First-principles data

Within PBEsol, CuRu2Sc3 in P4/mmm, #123 is found to have an elastic tensor component C33 of 181.0 GPa, an elastic tensor component C44 of 50.59 GPa, a Voigt-Reuss-Hill Poisson ratio ν_VRH of 0.313, a longitudinal sound velocity v_l (polycrystalline) of 5.455 km s⁻¹, an isotropic aggregate V_S of 2.844 km s⁻¹ and a Debye temperature derived from elastic moduli of 375.0 K.
Cu2LaSrAs2 in P-3m1, #164 was studied in PET-MAD-S 1.6 (machine-learned potential), where its volume per atom equals 22 Å³/atom.
Within EV93, the Al2GaAs2Sb (010) surface in Imm2, #44 (12.4-Å-thick slab) is found to have an ionization potential (IP) of 4.5 eV.
Within r²SCAN, a neutral N vacancy in Al4NP3 in Amm2 (32-atom cell) is found to have an average nearest-neighbor outward relaxation at the defect site of 0.408 Å and a max. displacement of host atoms of 1.172 Å.
the Zn4Au3Rh2 (10-10) surface in P-3m1, #164 (3.7-Å-thick slab) was studied in r²SCAN (remark: doubtful), where its density of states N(E) averaged over approximately E_F ± 0.2 eV equals 0.355 states/eV per atom.
BaYCuTe3 in Cmcm was studied in r²SCAN+rVV10, where its theoretical widest band gap in the vicinity of the Fermi level equals 0.750 eV and its theoretical HOMO-LUMO gap equals 0.750 eV.
Within r²SCAN, the (110) surface of Ge2C in I41/amd (7.4 Å film) is found to have a work function Φ of 5.2 eV.
ordered In0.2Ga0.8P0.4As0.6 in I-4m2, #119 was studied in PBEsol (remark: without LO-TO splitting), where its maximum zone-center phonon frequency (no LO-TO splitting) equals 346 cm^-1.
Within HSE12, GaHf2N in P6_3/mmc, #194 is found to have a theoretical bandgap energy of 0.0 eV.
GaMoO4F in P4/nmm was studied in r²SCAN (remark: doubtful: it includes the strain energy of another functional's geometry), where its formation energy per atom equals -2.3 eV atom⁻¹.
A Sb_Al⁰ center in ordered Ga0.5Al0.5P0.75Sb0.25 in C2, #5 (32-atom cell, chemical potentials of the pure elements) was studied in HSE06 (remark: doubtful: it includes the strain energy of another functional's geometry), where its E_form equals 2.9 eV.
Within r²SCAN, the (010) surface of In2Ga2N3As in Cm (6.8 Å film) is found to have an E_vac − E_CBM of 4.4 eV.
the NiZr2P2 (10-10) surface in P6_3/mmc, #194 (6.5-Å-thick slab) was studied in HSE06, where its theoretical bandgap energy equals 0.0 eV.
AuSn2Sb in R-3m was studied in MACE-MPA-0 (machine-learned potential), where its volume per atom equals 26 Å³/atom.
Within r²SCAN, CrMo2Nb3N6 in C2/m, #12 (remark: not the ground state; doubtful: it includes the strain energy of another functional's geometry) is found to have a formation energy per atom of -0.8 eV atom⁻¹.
Hf5VRu4 in P4/mmm was studied in PET-OMat-S (machine-learned potential) (remark: not the ground state), where its formation energy per atom equals -0.6 eV atom⁻¹.
Within DD-PBE0, Yb2RuH6 in Fm-3m (remark: 4f levels left out) is found to have a theoretical widest band gap in the vicinity of the Fermi level of 4.315 eV and a theoretical HOMO-LUMO gap of 4.315 eV.
Measurements on CdSe (phase not stated) find an ionisation energy of 6.62 eV (photothreshold). Within LDA, the CdSe (001) surface in P4_2/mnm, #136 (4.3-Å-thick slab) is found to have an ionization potential (IP) of 6.1 eV.
Within TASK, an In_V center in VLaO4 in P2_1/c, #14 (substituted fraction x = 1/4) is found to have a net μ_spin per cell of 2 μB and a largest on-site spin moment of 0.880 μB.
A neutral Hf vacancy in HfFeIn5 in Pmmm (28-atom cell, from the pure elements) was studied in HSE06 (remark: doubtful: it includes the strain energy of another functional's geometry), where its E_form equals -0.1 eV.
the Sn2Au2Sr3 (001) surface in C2/m, #12 (22.7-Å-thick slab) was studied in PBEsol, where its surface energy per unit area equals 0.7 J/m^2.
A V_Ta⁰ center in TaGe2 in P3_112, #151 (supercell size: 27 atoms, chemical potential limit: Ge-rich) was studied in SOGGA (remark: doubtful: it includes the strain energy of another functional's geometry), where its E_form equals 1.4 eV.
Experimentally, undoped Nb2SnO6 (C2/c) has a band gap of 2.3 eV. Within DSH, a substitutional vanadium impurity at the Nb site in foordite (Nb2SnO6) (substituted fraction x = 1/8) is found to have a theoretical widest band gap in the vicinity of the Fermi level of 2.525 eV and a theoretical HOMO-LUMO gap of 2.525 eV.
GaIn2Sc6Al3N12 in P-1, #2 was studied in PBEsol (remark: doubtful), where its conduction-band effective mass equals 0.47 m₀.
Within PBEsol, CuScMg2 in I4/mmm, #139 is found to have a formation energy per atom of -0.1 eV atom⁻¹.
ordered Mg0.5Zn0.5Sc2Se4 in F-43m, #216 was studied in mBJ, where its hole eff. mass (directional harmonic avg.) equals 0.505 m₀.
Within PBEsol, MgGa2SiAs4 in I-42m is found to have a theoretical E_g^dir of 0.697 eV.
Within HISS, the Al3Ru5Ti2 (110) surface in P2/m, #10 (8.3-Å-thick slab) is found to have a work function Φ of 3.6 eV.
A Pt_Ir center in Ir4ZrCaSi4 in P4/mmm, #123 (substituted fraction x = 1/12) was studied in vdW-DF-cx (remark: doubtful: it includes the strain energy of another functional's geometry), where its substitutional energy equals 0.1 eV.
Within HSE06, Sn4Cu4Pd3Ni5 in Pmmm, #47 is found to have a density of states N(E) averaged over approximately E_F ± 0.4 eV of 0.388 states/eV per atom and a mixing energy relative to Pd2CuSn and Ni2CuSn in the Pmmm structure of 23.91 meV atom⁻¹.
Within HSE06, the ordered In0.5Ga0.5S0.5Se0.5 (100) surface in P2/m, #10 (18.9-Å-thick slab) (remark: doubtful: it includes the strain energy of another functional's geometry) is found to have a surface energy per unit area of 0.4 J/m^2.
Al substituting for B in YB6 in Pm-3m (1 in 24) was studied in r²SCAN+SOC, where its density of states N(E) averaged over approximately E_F ± 0.4 eV equals 0.132 states/eV per atom.